DFT results

According to PBE+D3(BJ), a sheet of ZrVAs2Cl2 (Pm) (1 layer) has a D(E) averaged from about 0.2 eV below to about 0.2 eV above EF of 0.566 states/eV per atom, a spin polarization near the Fermi level of 77.35 % and a largest local spin magnetic moment μ_spin of 1.029 μ_B.
According to optB88-vdW, a (100)-oriented Ti2CN surface (Pmmn) (film thickness 9.0 Å) has a D(E) averaged from about 0.2 eV below to about 0.2 eV above EF of 0.433 states/eV per atom.
At the r²SCAN level, the (0001) surface of C40 VSi2 (P6422) (10.6 Å film) shows a D(E) averaged from about 0.2 eV below to about 0.2 eV above EF of 0.411 states/eV per atom, a spin polarization near the Fermi level of -6.89 % and a largest local spin magnetic moment μ_spin of 1.457 μ_B.
According to LDA, a (111)-oriented body-centered cubic Au surface (film thickness 9.4 Å) has a D(E) averaged from about 0.2 eV below to about 0.2 eV above EF of 0.348 states/eV per atom.
At the PBEsol level, a (11-20)-oriented InGaSbBi surface (R3m) (film thickness 6.8 Å) shows a D(E) averaged from about 0.2 eV below to about 0.2 eV above EF of 0.118 states/eV per atom.
According to r²SCAN, VMoN2 (P-3m1) has a D(E) averaged from about 0.2 eV below to about 0.2 eV above EF of 0.479 states/eV per atom and a mean Fermi velocity ⟨vF⟩ of 4.912 10⁵ m/s.
At the PBE level, a (001)-oriented Co2Cu surface (P2/m) (film thickness 12.1 Å) shows a D(E) averaged from about 0.2 eV below to about 0.2 eV above EF of 1.033 states/eV per atom, a spin polarization near the Fermi level of -68.94 % and a largest local spin magnetic moment μ_spin of 1.739 μ_B.
At the PBE level, a (001) surface slab of Y2Al3As2 (thickness ≈ 14 Å, indices referred to the ordered cell) shows a D(E) averaged from about 0.2 eV below to about 0.2 eV above EF of 0.337 states/eV per atom.
At the WC level, the (11-20) surface of θ-TaN (P-6m2) (7.3 Å film) shows a D(E) averaged from about 0.2 eV below to about 0.2 eV above EF of 0.523 states/eV per atom.
At the optB86b-vdW level, hexagonal MnCoGe (P63/mmc) shows a D(E) averaged from about 0.2 eV below to about 0.2 eV above EF of 0.788 states/eV per atom, a spin polarization near the Fermi level of -11.18 % and a largest local spin magnetic moment μ_spin of 2.644 μ_B. Experiment gives it an ordered moment of 2.4 μB (hexagonal Ni2In-type, for Mn, NMR).
According to PBEsol, the (11-20) surface of TiTaCN (R3m) (7.7 Å film) (remark: doubtful) has a D(E) averaged from about 0.2 eV below to about 0.2 eV above EF of 0.423 states/eV per atom.
At the r²SCAN level, beta-NiAl shows a D(E) averaged from about 0.2 eV below to about 0.2 eV above EF of 0.404 states/eV per atom and a mean Fermi velocity ⟨vF⟩ of 7.476 10⁵ m/s.
At the PBEsol level, a (001)-oriented Co3Al4 surface (C2/m) (film thickness 9.0 Å) shows a D(E) averaged from about 0.2 eV below to about 0.2 eV above EF of 1.048 states/eV per atom.
At the revPBE level, a (111)-oriented L12 VPt3 surface (film thickness 4.5 Å) shows a D(E) averaged from about 0.2 eV below to about 0.2 eV above EF of 0.948 states/eV per atom, a spin polarization near the Fermi level of 21.97 % and a largest local spin magnetic moment μ_spin of 0.267 μ_B.
According to r²SCAN, a (100)-oriented PdSn surface (Pnma) (film thickness 9.1 Å) has a D(E) averaged from about 0.2 eV below to about 0.2 eV above EF of 0.373 states/eV per atom.
According to r²SCAN, a (001)-oriented Fe4B3 surface (C2/c) (film thickness 3.7 Å) has a D(E) averaged from about 0.2 eV below to about 0.2 eV above EF of 0.383 states/eV per atom, a spin polarization near the Fermi level of -20.60 % and a largest local spin magnetic moment μ_spin of 2.792 μ_B.